{"compound": "rutile MoO2", "space_group": "P42/mnm", "system": "started as P21/c", "method": "DFT-PBEsol", "total magnetic moment per atom [μB per atom]": 0.6}
{"compound": "MnSe2", "space_group": "Pa-3", "method": "DFT-PBEsol", "total magnetic moment per atom [μB per atom]": 0.3, "lab value": "MnSe2 (P-3m1): saturation moment per atom 1.3 μB (monolayer, film, approximate, MBE-grown on GaSe-seeded GaAs)"}
{"compound": "Fe2PtCo", "space_group": "Pmmm", "method": "revPBE", "total magnetic moment per atom [μB per atom]": 1.8}
{"compound": "RuNiCo", "space_group": "P3m1", "system": "with the lattice vectors of RuIrCo", "method": "DFT-PBEsol", "remark": "doubtful", "total magnetic moment per atom [μB per atom]": 0.0}
{"compound": "CrTiNbN3", "space_group": "P3m1", "system": "-1% (0001) biaxial strain", "method": "DFT-PBE", "remark": "doubtful", "total magnetic moment per atom [μB per atom]": 0.4}
{"compound": "MoSn3S8", "space_group": "R-3m", "system": "-3.6% equibiaxial strain in (11-20), other strain components zero", "method": "RPBE", "remark": "doubtful: the run may have ended in a false, metastable or unconverged electronic or spin state", "total magnetic moment per atom [μB per atom]": 0.0}
{"compound": "NiRu2Co", "space_group": "P-6m2", "system": "on the lattice of MoRu2Co", "method": "DFT (LDA)", "total magnetic moment per atom [μB per atom]": 0.2}
{"compound": "Mn3CuP2O9", "space_group": "P-1", "method": "PBE+U", "total magnetic moment per atom [μB per atom]": 0.0}
{"compound": "Fe5Co3Pt2", "space_group": "P4/mmm", "system": "-3% (001) biaxial strain", "method": "MS2", "total magnetic moment per atom [μB per atom]": 2.0}
{"compound": "BaSrRu2O6", "space_group": "P4/mmm", "method": "RPBE", "total magnetic moment per atom [μB per atom]": 0.4}
{"compound": "lanthanum ferrite (LaFeO3)", "space_group": "R-3c", "system": "at 8 GPa", "method": "DFT-PBEsol", "total magnetic moment per atom [μB per atom]": 0.5, "lab value": "LaFeO3 (orthorhombic perovskite, Pnma) at ambient pressure: saturation moment per atom 0.0088 μB (single crystal, in a saturating field, weak ferromagnetic moment of canted antiferromagnet)"}
{"compound": "Fe7Co5Ni2", "space_group": "P2/m", "method": "DFT-PBEsol", "total magnetic moment per atom [μB per atom]": 2.1}
{"compound": "CuV2O4", "space_group": "P-1", "method": "DFT-r2SCAN", "total magnetic moment per atom [μB per atom]": 0.4}
{"compound": "RbFeP3O9", "space_group": "R3", "method": "DFT-r2SCAN", "total magnetic moment per atom [μB per atom]": 0.3}
{"compound": "WReTe4", "space_group": "P-6m2", "system": "at 0.5 GPa", "method": "DFT-r2SCAN", "total magnetic moment per atom [μB per atom]": 0.2}
{"compound": "BaSrNiO3", "space_group": "C2/c", "method": "DFT-r2SCAN", "total magnetic moment per atom [μB per atom]": 0.0}
{"compound": "BiFe2AlO6", "space_group": "R3", "system": "+3.6% shear deformation between [1-100] and [0001]", "method": "PBEsol+U", "total magnetic moment per atom [μB per atom]": 0.0}
{"compound": "V3Te4", "space_group": "C2/m", "method": "DFT-r2SCAN", "total magnetic moment per atom [μB per atom]": 1.0}
{"compound": "HfVO4", "space_group": "Cmmm", "method": "LAK", "total magnetic moment per atom [μB per atom]": 0.2}
{"compound": "Co2Cu3Al3", "space_group": "P-6m2", "method": "DFT-PBE", "total magnetic moment per atom [μB per atom]": 0.0}
{"compound": "NaFe2O3", "space_group": "P-3m1", "method": "DFT-PBEsol", "remark": "not the ground state", "total magnetic moment per atom [μB per atom]": 1.5}
{"compound": "L12 Fe3Pd", "space_group": "Pm-3m", "method": "DFT-PBE", "total magnetic moment per atom [μB per atom]": 2.1}
{"compound": "MnI2", "space_group": "P-3m1", "method": "LDA+U", "remark": "not the ground state", "total magnetic moment per atom [μB per atom]": 1.7}
{"compound": "Eu3Fe2Sn3", "space_group": "Cmcm", "method": "PBE+U", "total magnetic moment per atom [μB per atom]": 2.0}
{"compound": "GdAgPb", "space_group": "P63/mmc", "method": "DFT-PBEsol", "total magnetic moment per atom [μB per atom]": 2.4}
{"compound": "Fe3PtNi3", "space_group": "R3m", "method": "DFT-r2SCAN", "total magnetic moment per atom [μB per atom]": 1.6}
{"compound": "LaMn2Si2", "space_group": "I4/mmm", "system": "-3% biaxial strain in the (001) plane", "method": "revPBE", "total magnetic moment per atom [μB per atom]": 0.7, "lab value": "LaMn2Si2 (I4/mmm): net moment 0.688 μB/atom (give or take 0.08, the ferromagnetic component of a canted order, at 3 K, by neutron diffraction, on a powder)"}
{"compound": "VSeTe", "system": "2D sheet", "method": "DFT-PBE", "total magnetic moment per atom [μB per atom]": 0.3}
{"compound": "ZnMn2Te4", "space_group": "Fd-3m", "method": "DFT (LDA)", "total magnetic moment per atom [μB per atom]": 1.1}
{"compound": "NdSn2Pb", "space_group": "P4/mmm", "method": "DFT-PBE", "total magnetic moment per atom [μB per atom]": 0.9}
{"compound": "VNbO4", "space_group": "Cmmm", "method": "DFT-PBEsol", "total magnetic moment per atom [μB per atom]": 0.3}
{"compound": "La2CoO4", "space_group": "I4/mmm", "system": "-2.4% (001) biaxial strain", "method": "DFT-PBEsol", "total magnetic moment per atom [μB per atom]": 0.2}